Computed values

- PtS2 [P-3m1]: PBE+D3(BJ) volume per atom 17.3 Å³ per atom [measured: volume 18.26 Å³/atom (diffraction)]
- tetragonal MgO2Zn [P4/mmm]: DFT (r2SCAN) volume per atom 9.5 Å³ per atom
- trigonal CNTa2 [P3m1], neutral v(C), 36-atom cell: DFT (r2SCAN) average outward displacement of the defect's nearest neighbors -0.222 angstrom, largest host-atom relaxation distance 0.544 angstrom
- triclinic PdPtS2Se2 [P-1]: rev-vdW-DF2 calculated largest spacing between adjacent energy levels near the Fermi level 0.307 eV, calculated highest occupied to lowest unoccupied eigenvalue gap 0.307 eV